## Li2SrGeS4 [I-42m], +0.8% biaxial strain in the (001) plane
GGA-PBE results
theoretical smallest direct gap: 2.087 eV
expt.: unstrained Li2SrGeS4 (tetragonal, I-42m): band gap 3.75 eV

## CuH [P63mc], +1% biaxial strain in the (10-10) plane
GGA-PBEsol results
theoretical smallest direct gap: 1.403 eV

## wurtzite GaN [P63mc]
WC results
theoretical smallest direct gap: 1.640 eV
expt.: band gap 3.4 eV (wurtzite, optical)

## wurtzite ZnSe
GLLB-SC results
theoretical smallest direct gap: 2.136 eV
expt.: band gap 2.8 eV (wurtzite)

## In$_3$GaTeSe$_3$ [P3m1], (0001)-plane biaxial strain: -1.2%
PBE+D3(BJ) results
remark: doubtful: the gap is so narrow that the bands may be crossed or inverted
theoretical smallest direct gap: 0.100 eV

## InGa$_6$Sb$_7$ [R3m], uniaxial strain ∥ [11$\bar{2}$0]: +1%
r²SCAN results
remark: doubtful: the gap is so narrow that the bands may be crossed or inverted
theoretical smallest direct gap: 0.050 eV

## InAl$_2$P$_3$ [I$\bar{4}$m2], keeping the InAl$_2$As$_3$ lattice
PBE0@PBE results
theoretical smallest direct gap: 2.762 eV

## MgHg$_2$ZnTe$_4$ [Pmm2]
LDA results
theoretical smallest direct gap: 0.146 eV

## ordered InSe$_{0.5}$S$_{0.5}$ [P$\bar{6}$m2]
r²SCAN+rVV10 results
theoretical smallest direct gap: 0.882 eV

## GeBiSbTe4, sheet
r²SCAN results
theoretical smallest direct gap: 0.674 eV

## Ga$_2$AlN$_3$ [Cm], (001)-plane biaxial strain: -0.75%
GGA-PBEsol results
theoretical smallest direct gap: 2.582 eV
expt.: Ga2AlN3 (alloy, P63mc): band gap 4.09 eV (film, photoluminescence peak)

## α-HfNBr, under 8 GPa
GW (G₀W₀@PBE) results
theoretical smallest direct gap: 3.224 eV

## ZrHf$_2$S$_4$Se$_2$ [P3m1], (0001)-plane biaxial strain: +0.5%
PBE0 results
theoretical smallest direct gap: 2.737 eV

## BaSrZr$_2$O$_6$ [Amm2]
GGA-PBE results
theoretical smallest direct gap: 3.488 eV

## normal spinel Mg$_2$TiO$_4$ [Fd$\bar{3}$m]
PBE0 results
theoretical smallest direct gap: 6.975 eV

## ordered In$_{0.5}$Ga$_{0.5}$Se [P6$_3$mc]
PBE+D3(BJ) results
theoretical smallest direct gap: 0.433 eV